DFT results

With DFT (LDA), we obtain for Al2AsSb (P3m1) a wavenumber of the lowest-lying optical phonon at the Brillouin zone centre (negative if imaginary) of 56.46 cm-1.
Calculations on Be3Ga (P-6m2) with MACE-MPA-0 (machine-learned potential) (remark: doubtful: it relaxed to a cell whose proportions differ from the given one's by over 8%; without LO-TO splitting) yield a top zone-centre optical mode of 547 cm-1.
Calculations on monoclinic PtCoGeSi (P2_1, no. 4) with PET-OMat-S (machine-learned potential) yield a bulk modulus B of 157 GPa.
With DFT-PBE, we obtain for orthorhombic CoPtAl2 (Imm2, no. 44) a ΔEf of -0.76 eV per atom.
Calculations on tetradymite-type Sb2SeTe2 (+1% biaxial strain in the (0001) plane) with MACE-MPA-0+D3(BJ) (machine-learned potential) yield a strain energy of 0.983 meV/atom and a direction-averaged in-plane stress σip (positive for tension) of 0.519 GPa.
Calculations on WGeO4 (Pnna) (-0.5% biaxial strain in the (010) plane) with DFT-r2SCAN (remark: doubtful) yield a direction-averaged hole mass mh (harmonic mean) of 2.744 m₀.
With DFT-PBEsol, we obtain for tetragonal Co2NiPtGe2Si2 (P4mm, no. 99) a V/N of 12.6 A^3/atom.
With HSE06@PBE, we obtain for monoclinic CdHg2Te3 (C2, no. 5) a calculated E_gap of 1.33 eV.
Calculations on trigonal CoAuCu2Sn4 (P3m1, no. 156) (-3% uniaxial strain along [11-20]) with DFT-r2SCAN yield a calculated E_gap of 0.00 eV.
Calculations on orthorhombic Pb2ZrTiO6 (Pmm2, no. 25) with r2SCAN0 yield a calculated E_gap of 4.73 eV.
Calculations on rhombohedral Bi2RuTiO6 (R3, no. 146) with DFT-PBEsol yield a theoretical density of 9.288 g/cc, a mean nearest-neighbour distance of 2.058 Å, an a-axis length of 5.715 Å, a unit-cell edge length c of 12.57 Å and an average nearest-neighbor distance at the 6-coordinate Ti site of 1.970 Å.
Calculations on In2GaAlP2As2 (Cm) with PET-OMat-S (machine-learned potential) yield a V/N of 25.0 A^3/atom.
Calculations on LaTiO3 (P3m1) with DFT (LDA) yield an electronic density of states near the Fermi level (within about 0.2 eV) of 0.636 states/eV per atom, a spin polarisation of the electronic states near the Fermi level of 70.48 % and a maximum spin magnetic moment on a single atom of 0.725 Bohr magnetons. As measured, LaTiO3 (orthorhombic, Pnma) has an ordered moment of 0.46 μB (for Ti).
Calculations on a two-dimensional (2D) nanosheet of MoSeTe (+2.4% biaxial strain in its plane) with DFT-PBEsol (remark: doubtful) yield an ionization energy of 5.55 eV.
Calculations on tetragonal GeO2 (I-4m2, no. 119) (-1% biaxial strain in the (100) plane) with DFT (LDA) yield a V/N of 16.0 A^3/atom. Experimentally, unstrained GeO2 (P42/mnm) has a volume of 9.20 Å³/atom (diffraction).
Calculations on Pt8In2As (P4/mmm) with DFT-PBE yield a calculated E_gap of 0.00 eV.